With GGA-PBE, we obtain for ordered Cs₃SeI₀.₅Cl₀.₅ [No. 187] a cell volume per atom of 58.5 A^3/atom.
Calculations on Co₄C₂AsCl [No. 187] with PET-OMat-S (machine-learned potential) yield a cell volume per atom of 11.1 A^3/atom.
Calculations on Ta2Re2SeTe7 [P3m1] with rVV10 yield a cell volume per atom of 26.8 A^3/atom.
Calculations on M'-LuTaO4 [P2/c] with WC yield a cell volume per atom of 11.7 A^3/atom. In experiments on LuTaO4 (P2/c), the volume is 11.92 Å³/atom (diffraction).
Calculations on alpha-Sn₂P₂O₇ with LDA yield a cell volume per atom of 14.4 A^3/atom. Experiment gives Sn2P2O7 (P-1) a volume of 15.01 Å³/atom (93 K, diffraction).
Calculations on AgW [No. 65] (at 7.5 GPa) with PET-OMAD-S (machine-learned potential) yield a cell volume per atom of 15.5 A^3/atom.
Calculations on ordered Zr₀.₂₅Ti₀.₇₅O₂ [No. 156] with SevenNet-l3i5 (machine-learned potential) yield a cell volume per atom of 26.4 A^3/atom.
With WC, we obtain for CuKH₃ [No. 140] a cell volume per atom of 11.1 A^3/atom.
With Stillinger-Weber (force field), we obtain for ordered CdS₀.₅Se₀.₂₅Te₀.₂₅ [No. 8] a cell volume per atom of 27.7 A^3/atom.
With SCC-DFTB (tight binding), we obtain for Ag [Fm-3m] (at 3 GPa) a cell volume per atom of 18.7 A^3/atom. Experiment gives Ag (Fm-3m) at ambient pressure a volume of 17.05 Å³/atom (293 K, diffraction).
With GGA-PBEsol, we obtain for Ti₂SrB₂O₇ [No. 155] (-1.5% uniaxial strain along [11-20]) a cell volume per atom of 15.6 A^3/atom.
With MACE-MPA-0 (machine-learned potential), we obtain for SnGeSi2O8 [C2] (-1.2% biaxial strain in the (100) plane) a cell volume per atom of 16.4 A^3/atom.
Calculations on Mg3Zn2O5 [I4/mmm] with GGA-PBE yield a cell volume per atom of 9.8 A^3/atom.
With PET-OMat-S (machine-learned potential), we obtain for LaTiAl2O6 [I-42m] a cell volume per atom of 10.3 A^3/atom.
With GGA-PBE, we obtain for In3GaSbAs3 [R3m] (+1% biaxial strain in the (0001) plane) a cell volume per atom of 30.2 A^3/atom.
With r²SCAN, we obtain for Ga₄CoTh [No. 63] (-1.5% uniaxial strain along [001]) a cell volume per atom of 17.6 A^3/atom.
Calculations on ordered TlCl₀.₅I₀.₅ [No. 123] with r²SCAN yield a cell volume per atom of 39.4 A^3/atom.
With PET-OMat-S (machine-learned potential), we obtain for MoTiSi₄ [No. 22] (+1.5% uniaxial strain along [001]) a cell volume per atom of 13.9 A^3/atom.
Calculations on GaZnPtLa [No. 160] with GGA-PBE yield a cell volume per atom of 21.9 A^3/atom.
Calculations on WTaAs₂ [No. 25] (-3.6% biaxial strain in the (100) plane) with optB88-vdW yield a cell volume per atom of 16.6 A^3/atom.
Calculations on ordered LiTa₀.₅Nb₀.₅O₃ [No. 225] (at 2.5 GPa) with MACE-MPA-0 (machine-learned potential) yield a cell volume per atom of 12.4 A^3/atom.
With PBE+D3(BJ), we obtain for AgBiO2 [P4mm] a cell volume per atom of 15.2 A^3/atom.
Calculations on CoNi3Al4 [P4/mmm] with SevenNet-0 (machine-learned potential) yield a cell volume per atom of 11.9 A^3/atom.
With PBE+U, we obtain for CrCuSO₅ [No. 12] a cell volume per atom of 12.6 A^3/atom.
With PET-MAD-S 1.6 (machine-learned potential), we obtain for Hf₂CN [No. 164] a cell volume per atom of 12.0 A^3/atom.
Calculations on grattarolaite (Fe₃PO₇) (-1.5% biaxial strain in the (0001) plane) with PET-OMat-S (machine-learned potential) (remark: not the ground state) yield a cell volume per atom of 11.9 A^3/atom. In the lab, unstrained Fe3PO7 (R3m) shows a volume of 11.54 Å³/atom (diffraction).
Calculations on Al₅Ni [No. 12] (-4.5% uniaxial strain along [100]) with r²SCAN yield a cell volume per atom of 14.3 A^3/atom.
With PET-MAD-S 1.6+D3(BJ) (machine-learned potential), we obtain for ordered Ge₁.₅Si₁.₅N₄ [No. 6] a cell volume per atom of 11.2 A^3/atom.
Calculations on ZnCd₂Te₃ [No. 119] (-2% uniaxial strain along [001]) with GGA-PBEsol yield a cell volume per atom of 31.9 A^3/atom.
Calculations on LiAg2Sb [Fm-3m] with PBE+D3(BJ) yield a cell volume per atom of 18.2 A^3/atom.
Calculations on Cu₄Co₃ [No. 166] with MEAM (force field) yield a cell volume per atom of 11.6 A^3/atom.
Calculations on GaInNAs [No. 6] (+1% biaxial strain in the (001) plane) with GGA-PBE yield a cell volume per atom of 19.8 A^3/atom.